Simulation summary

With r2SCAN, we obtain for the strontium titanium oxide SrTiO3 (P2_1/m) a volume of 16.4 Å³/atom. Experimentally, SrTiO3 (Pm-3m) has a volume of 11.85 Å³/atom (diffraction).
Calculations on Na2TeI6 (R-3) with HSE06+D3 yield a volume of 39.9 Å³/atom.